Calculated properties

1. GaIn4Sn3Zr8 [I4/mmm]: LAK calculated energy band gap 0.00 eV
2. BaPd2S4 [P21/m], -0.8% biaxial strain in the (001) plane: HSE06 hybrid DFT calculated energy band gap 1.72 eV
3. 2H-NbS2 [P63/mmc], -1% uniaxial strain along [11-20]: r²SCAN+D3(BJ) calculated energy band gap 0.00 eV; vs measured: unstrained NbS2 (P63/mmc): band gap 0 eV (a metal, no gap)
4. Hf3Ge2 [P4/mbm], +2.25% shear strain between [001] and [110]: HSE06 hybrid DFT calculated energy band gap 0.00 eV; vs measured: unstrained Hf3Ge2 (P4/mbm): band gap 0 eV (metallic, no gap)
5. Al3As5Ga4P2 [Imm2], external pressure of 4 GPa: HSEsol calculated energy band gap 1.91 eV
6. As2BIn4P3 [Imm2]: r2SCAN meta-GGA calculated energy band gap 0.37 eV
7. LaNa2O6Ru [Fm-3m]: SCAN calculated energy band gap 0.00 eV
8. HfPtSe4 [P1]: B1WC calculated energy band gap 1.13 eV
9. tetragonal AuBr3Cs perovskite, biaxially strained by -2.4% in the (001) plane: HSE06@PBE calculated energy band gap 0.77 eV; vs measured: unstrained AuBr3Cs (I4/mmm): band gap 1.6 eV (optical measurement)
10. Al2HfTi2Zn2 [C2/m], biaxially strained by +1.5% in the (001) plane: rMS-RPBEl calculated energy band gap 0.00 eV
11. SSeTi [I2_12_12_1], +1% axial strain in the [010] direction: r2SCAN meta-GGA calculated energy band gap 1.32 eV
12. C10H10FeN4O10 [P-1], external pressure of 1.5 GPa: HSE06 hybrid DFT calculated energy band gap 2.29 eV
13. As2C2F12N2Te4 [P2_1/c], external pressure of 0.5 GPa: optB86b-vdW calculated energy band gap 1.63 eV
14. Ag7Pb [Fm-3m]: HSE06 hybrid DFT calculated energy band gap 0.00 eV
15. CdPb2SnTe4 [R3m], external pressure of 2 GPa: HSE06 hybrid DFT calculated energy band gap 0.42 eV
16. Ta7In [Cmmm], at 9 GPa: HSEsol calculated energy band gap 0.00 eV
17. CoNi3Al2 [P4mm]: r2SCAN meta-GGA calculated energy band gap 0.00 eV
18. AuH6LiRb2 [I4/mmm], +0.5% axial strain in the [100] direction: HSE06 hybrid DFT calculated energy band gap 3.62 eV
19. LaIr2SnSi [I4mm]: LAK calculated energy band gap 0.00 eV
20. C10H6N4O4 [Fmmm], at 0.5 GPa: HSE06+D3(BJ) calculated energy band gap 3.09 eV
21. FH5Rb2Sn [I4mm], +1.5% axial strain in the [100] direction: DFT-LDA calculated energy band gap 1.48 eV
22. Mg2Pb3S2Se3 [Imm2], -0.75% axial strain in the [100] direction: HSE06 hybrid DFT calculated energy band gap 1.10 eV
23. ordered Mo0.5W0.5C [P-6m2]: HSE06 hybrid DFT calculated energy band gap 0.00 eV; vs measured: band gap 0 eV (hexagonal, a metal, no gap)
24. F6HfLi2 [P-31m]: HSE06 hybrid DFT calculated energy band gap 9.92 eV